Computed values

- monoclinic Mo4SSe3Te4 (Pm), uniaxial strain ∥ [010]: -1.6%: HSE06@PBE calculated band gap 0.86 eV
- TiPS3 (R-3), +2% biaxial strain in the (0001) plane, other dimensions held: DFT-LDA calculated band gap 0.00 eV
- rhombohedral AgCu2Al (R-3m): r²SCAN calculated band gap 0.00 eV
- hexagonal WS3 (tungsten(VI) sulfide) (P6/mmm), P = 3 GPa: GGA-PBEsol calculated band gap 0.00 eV
- rhombohedral Tl2CdSe2O6 (R-3m), lattice fixed to that of K2CdSe2O6: GGA-PBE calculated band gap 3.02 eV
- orthorhombic AuHO (Aem2): GW (G0W0@PBEsol) calculated band gap 0.94 eV
- LuBiAl2O6 (P4/mmm): HSE calculated band gap 3.95 eV
- TiSn3S5Se3 (Pm): r²SCAN calculated band gap 0.00 eV
- LaNi2P2 (I4/mmm), on the lattice of LaNi2Ge2: GGA-PBEsol calculated band gap 0.00 eV [experimental value: unstrained LaNi2P2 (I4/mmm): band gap 0 eV (a metal, no gap)]
- monoclinic MgZn2O3 (Cm), +2% biaxial strain in (001), no Poisson relaxation: DFT-LDA calculated band gap 1.41 eV [experimental value: MgZn2O3 (alloy, P63mc): band gap 3.99 eV (film, optical transmission)]
- Cd2Sb2O7 (Fd-3m), +3% uniaxial strain along [001]: HSE06@PBE calculated band gap 1.97 eV
- alpha-trigermanium tetranitride: HSE06@PBE calculated band gap 3.68 eV
- cubic ScRh3C (Pm-3m), lattice fixed to that of ErRh3C: HSE calculated band gap 0.00 eV
- HfCd2 (Fd-3m): vdW-DF-C09 calculated band gap 0.00 eV
- InGaS2 (P-6m2): GW (G0W0@PBE) calculated band gap 1.93 eV
- orthorhombic Pb2Mg2SeTe3 (Pmmm): GGA-PBE calculated band gap 0.00 eV
- tetragonal ScTaO4 (scandium orthotantalate) (P-4m2): GW (G0W0@PBE) calculated band gap 3.98 eV
- orthorhombic W3MoS8 (Pmm2), -1.2% (010) biaxial strain: GFN1-xTB (tight binding) calculated band gap 1.57 eV [experimental value: Mo0.25W0.75S2 (alloy, P63/mmc): optical gap 1.9 eV (1 layer, reflectance contrast at room temperature)]
- β-disilver telluride (P2_1/c), under +4.5% shear between [010] and [100]: GGA-PBE calculated band gap 0.00 eV [experimental value: unstrained Ag2Te (P21/c): band gap 0.06 eV]
- orthorhombic CdB4Ge (Pmmm): PBEsol+SOC calculated band gap 0.00 eV
- trigonal Al2S2Se (P-3m1): RPBE calculated band gap 0.62 eV
- Cs2ScAgCl6 (P4/mmm), P4/mmm order with 33% unlike pairs: HSE (remark: doubtful: the step to a band edge, which was taken from another method's bands, may not hold here) calculated band gap 0.00 eV
- MgO (magnesium monoxide): r²SCAN calculated band gap 5.69 eV [experimental value: band gap 7.8 eV (rock-salt, approximate)]
- cubic Hf3TaC4 (Pm-3m): GGA-PBEsol calculated band gap 0.00 eV
- orthorhombic ZrTi3O8 (Cmmm), under +4.5% shear between [100] and [010]: PBE0 calculated band gap 4.32 eV
- CdTe (cadmium(II) telluride), -0.75% (001) biaxial strain: r2SCAN+D3(BJ) calculated band gap 1.23 eV [experimental value: unstrained CdTe (cubic, F-43m): band gap 1.45 eV]
- orthorhombic SrScCuS3 (Cmcm): BLYP calculated band gap 1.09 eV [experimental value: band gap 2.24 eV (powder, diffuse reflectance)]
- monoclinic Pt7PdGeSi7 (Pm), uniaxial strain ∥ [001]: +1.5%: GGA-PBEsol calculated band gap 0.00 eV
- HfGe3O8 (Cmmm), -3.6% biaxial strain in the (001) plane: HSE06@PBE calculated band gap 4.17 eV
- tetragonal Cs2FCl (P4/mbm): DFT-LDA calculated band gap 4.84 eV
- monoclinic Sc5InN6 (P2/m), under uniaxial strain of +2% in the [010] direction, other dimensions fixed: r²SCAN calculated band gap 0.87 eV
- tetragonal YBiSbO4Br (I4/mmm), +1.5% (001) biaxial strain: revPBE calculated band gap 0.84 eV